DFT-r2SCAN run on L12 FePd3 [Pm-3m], at 5 GPa finished: net moment = 1.10 μB per atom [measured: FePd3 (Pm-3m) at ambient pressure: saturation moment per atom 1.09 μB (experimental moment per formula unit)]
DFT (LDA) run on MnRu [Pm-3m], on the lattice of MnFe finished: net moment = 1.26 μB per atom
HISS run on Zn2MnPN4 [Amm2] finished: net moment = 0.00 μB per atom
SCAN+rVV10 run on Co3Cu [P6_3/mmc] finished: net moment = 1.40 μB per atom
DFT-r2SCAN run on Ru5Rh3 [Im-3m] finished: net moment = 1.24 μB per atom
rSCAN run on Mn3Ir [Pm-3m] finished: net moment = 3.04 μB per atom
rMS-RPBEl run on TmMn2Ge2 [I4/mmm] finished: net moment = 1.18 μB per atom
HISS run on TiRu6Ge6 [P6/mmm] finished: net moment = 0.36 μB per atom
OFR2 run on CoPt2Ni5 [I4/mmm], -1.5% uniaxial strain along [001] finished: net moment = 0.70 μB per atom
r2SCAN+rVV10 run on NiTa2Cl12 [P-1], -3.6% uniaxial strain along [100] finished: net moment = 0.13 μB per atom
DFT-PBEsol run on NiFe [P4_2/mmc], started as Pmmm finished: net moment = 1.60 μB per atom [measured: Fe0.5Ni0.5 (alloy, Fm-3m): saturation moment per atom 1.65 μB (magnetisation)]
DFT-r2SCAN run on γ-MnO2 [C2/m] (remark: not the ground state) finished: net moment = 1.00 μB per atom
vdW-DF-C09 run on CuMg3O4 [R-3m], on the lattice of CdMg3O4 finished: net moment = 0.12 μB per atom
MVS run on LaCmBr3Cl3 [P-6], -1.5% uniaxial strain along [11-20] finished: net moment = 0.88 μB per atom
rev-vdW-DF2 run on IrSeSO8 [Cm] finished: net moment = 0.09 μB per atom
DFT-PBEsol run on Sr2Mn4SnSi3 [Amm2] finished: net moment = 0.77 μB per atom